Calculated properties

According to DFT (PBE), a sheet of TiBr3 has a highest spin magnetic moment among all atomic sites of 0.876 Bohr magnetons.
According to PBE+U, MgMnGeO5 (C2/c) has a highest spin magnetic moment among all atomic sites of 3.130 Bohr magnetons.
At the PBE+U level, Eu4YGa15 (R-3m) shows a highest spin magnetic moment among all atomic sites of 6.690 Bohr magnetons.
According to DFT (PBE), hexagonal intermetallic Mn<sub>3</sub>Sn (P6<sub>3</sub>/mmc) (+1% equibiaxial strain in (0001)) has a highest spin magnetic moment among all atomic sites of 1.836 Bohr magnetons. When unstrained Mn3Sn (P63/mmc) is measured, the ordered moment is 3 μB (for Mn, by neutron diffraction).
At the DFT (PBEsol) level, orthorhombic intermetallic CeLaZn<sub>4</sub> (Imm2) (+1.5% equibiaxial strain in (001)) shows a highest spin magnetic moment among all atomic sites of 0.372 Bohr magnetons, an E<sub>strained</sub> − E<sub>unstrained</sub> of 2.081 meV atom⁻¹ and a direction-averaged in-plane stress σ<sub>ip</sub> (positive for tension) of 1.145 GPa.
At the DFT (r2SCAN) level, rhombohedral barium tantalum vanadium oxide (BaTa<sub>2</sub>V<sub>2</sub>O<sub>11</sub>) (R-3m) shows a highest spin magnetic moment among all atomic sites of 0.000 Bohr magnetons.
At the DFT (PBE) level, rhombohedral chromium iron silicide (CrFe<sub>11</sub>Si<sub>4</sub>) (R-3m) shows a highest spin magnetic moment among all atomic sites of 2.580 Bohr magnetons.
At the SCAN level, monoclinic bismuth iron aluminum oxide (Bi<sub>2</sub>FeAlO<sub>6</sub>) (C2/m) (remark: doubtful) shows a highest spin magnetic moment among all atomic sites of 3.962 Bohr magnetons.
At the DFT (PBEsol) level, tetragonal intermetallic HfNi<sub>12</sub>Ga<sub>3</sub> (P4/mmm) shows a highest spin magnetic moment among all atomic sites of 0.000 Bohr magnetons.
At the DFT (r2SCAN) level, trigonal manganese bismuth chloride (Mn<sub>2</sub>BiCl) (P3m1) (external pressure of 6 GPa) shows a highest spin magnetic moment among all atomic sites of 3.938 Bohr magnetons.
According to HSEsol, orthorhombic rubidium vanadium manganese oxide (RbVMnO<sub>6</sub>) (Imma) has a highest spin magnetic moment among all atomic sites of 2.200 Bohr magnetons.
At the DFT (PBE) level, cubic intermetallic MnGa<sub>4</sub> (Im-3m) shows a highest spin magnetic moment among all atomic sites of 1.071 Bohr magnetons. In the lab, MnGa4 (Im-3m) shows an ordered moment of 0.8 μB (cubic PtHg4 type, for Mn, 1.5 K, neutron powder diffraction).
According to PBE+U, monoclinic SrGd<sub>2</sub>Si<sub>2</sub>Se<sub>8</sub> (Cc) has a highest spin magnetic moment among all atomic sites of 6.880 Bohr magnetons.
At the DFT (PBE) level, CrVO4-type PVO<sub>4</sub> (Cmcm) (FM spin arrangement) shows a highest spin magnetic moment among all atomic sites of 1.502 Bohr magnetons. Experiment gives PVO4 (Cmcm) an ordered moment of 0.8 μB (for V, at 2 K, by neutron diffraction, on a powder).
According to revPBE+U, rhombohedral silver chromium telluride (AgCrTe<sub>2</sub>) (R3m) (+1% equibiaxial strain in (0001)) has a highest spin magnetic moment among all atomic sites of 3.647 Bohr magnetons.
At the DFT (r2SCAN) level, Y2CoGe2O8 (P1) shows a highest spin magnetic moment among all atomic sites of 2.640 Bohr magnetons.
At the DFT (r2SCAN) level, hexagonal potassium mercury nickel fluoride (KHg<sub>3</sub>NiF<sub>9</sub>) (P-6c2) shows a highest spin magnetic moment among all atomic sites of 1.760 Bohr magnetons.
At the PBE+U level, GdNi6As4 (P-6m2) shows a highest spin magnetic moment among all atomic sites of 6.890 Bohr magnetons.
At the DFT (PBE) level, rhombohedral Co<sub>3</sub>NiSb<sub>6</sub>As<sub>6</sub> (R-3) shows a highest spin magnetic moment among all atomic sites of 0.000 Bohr magnetons.
According to DFT (PBE), trigonal lanthanum titanium trioxide (LaTiO<sub>3</sub>) (P-3m1) has a highest spin magnetic moment among all atomic sites of 0.888 Bohr magnetons. Measurements on LaTiO3 (orthorhombic, Pnma) find an ordered moment of 0.45 μB (for Ti, 10 K).
At the DFT (r2SCAN) level, Ba2TiRuO6 (Amm2) (remark: doubtful) shows a highest spin magnetic moment among all atomic sites of 1.402 Bohr magnetons.
According to DFT (r2SCAN), tetragonal silver nickel rhodium fluoride (AgNiRhF<sub>6</sub>) (P4<sub>2</sub>nm) has a highest spin magnetic moment among all atomic sites of 1.760 Bohr magnetons.
According to DFT (r2SCAN), La2CoAlO6 (P4/mmm) has a highest spin magnetic moment among all atomic sites of 1.841 Bohr magnetons.
At the DFT (PBE) level, monoclinic Mn<sub>2</sub>STe (P2<sub>1</sub>/m) (-0.8% axial strain in the [001] direction) shows a highest spin magnetic moment among all atomic sites of 4.057 Bohr magnetons, an E<sub>strained</sub> − E<sub>unstrained</sub> of 0.390 meV atom⁻¹ and a σ<sub>uniaxial</sub> (tensile > 0) of -0.678 GPa.